Simulation summary

* cubic Ni₂CoGe (F-43m): PBEsol+DMFT long-time d-shell moment in the paramagnet (maximum over sites) 0.427 Bohr magnetons, maximum short-time (τ = 0) d-shell moment 1.440 Bohr magnetons, QP mass enhancement 1.688
* dhcp Al, biaxial ε∥ = +0.75%, (0001) plane: EAM (force field) cell volume per atom 16.8 Å³ per atom; vs observed: unstrained Al (Fm-3m): volume = 16.41 Å³/atom (diffraction)
* MoO3-II (P21/m), +3% shear strain between [100] and [010]: r2SCAN+rVV10 median energy of optical transitions 5.894 eV, E_strain 2.478 meV atom⁻¹, shear stress 2.142 GPa
* tetragonal Ti₄TaAl₅ (P4/mmm), biaxial ε∥ = +1.6%, (001) plane: HSE theoretical electronic band gap 0.00 eV
* TiHfZrTaSe8 (Cm), at 1 GPa: rev-vdW-DF2 average DOS within approximately ±0.4 eV of the Fermi level 0.366 states/eV per atom
* rhombohedral Pt₂AuSn₄ (R-3m), biaxial ε∥ = +3%, (0001) plane: optB88-vdW average DOS within approximately ±0.2 eV of the Fermi level 0.362 states/eV per atom
* Y2HfCu6 (P6/mmm): AM05 (remark: doubtful: it includes the strain energy of another functional's geometry) heat of formation -0.10 eV per atom
* monoclinic Hf₂TiPd₄As₄ (Pm): PET-OMAD-S (machine-learned potential) B0 136 GPa